First-principles data

| compound | symmetry | system | method | remark | result | observed |
|---|---|---|---|---|---|---|
| YSc2InN4 | P4/mmm | - | DFT-r2SCAN | without LO-TO splitting | highest optical phonon frequency at Γ 533 1/cm | - |
| Li2ThBr6 | P-31m | - | SCAN | doubtful | electron band mass 8.93 m0 | - |
| RbAs | Cmcm | at the lattice parameters of CsAs | TASK | doubtful | average vF 3.460 10⁵ m/s | - |
| Cd2La2CuAgP4 | Cm | - | HSE12 | - | volume 22.0 Å^3/atom | - |
| Sr2Ca2Mg2AsP3 | Cm | strained +0.75% in shear between [001] and [010] | DFT-HSE06 | - | mean NN distance 2.761 Å; smallest first-neighbour distance of strontium 3.107 Å; maximum distance from Sr to its first-shell neighbors 3.241 Å | - |
| KAsF6 | R-3 | -3% strain applied along the [0001] axis | DFT-PBEsol | without LO-TO splitting | highest optical phonon frequency at Γ 657 1/cm | unstrained KAsF6 (R-3): highest zone-centre phonon 703 cm⁻¹ (powder, infrared absorption) |
| ZrTi2O | Cmmm | - | vdW-DF2 | - | volume 15.7 Å^3/atom | - |
| MgCd2F6 | P-31m | - | PBEsol+U | - | electron band mass 0.47 m0 | - |
| Y2ScInN4 | Cmmm | - | DFT-PBEsol | - | electron band mass 0.25 m0 | - |
| Mg2Zn3STe4 | R3m | +0.5% biaxial strain parallel to (11-20) | DFT-PBEsol | - | volume 28.0 Å^3/atom | - |
| PbSnSSe | R3m | - | PET-OMat-S (machine-learned potential) | without LO-TO splitting | highest optical phonon frequency at Γ 216 1/cm | - |
| Ca2ScNbO6 | Fm-3m | - | DFT-PBEsol | - | average high-frequency dielectric constant 5.016; polarization-averaged long-wavelength refractive index 2.240; double refraction (ne − no) 0.000 | - |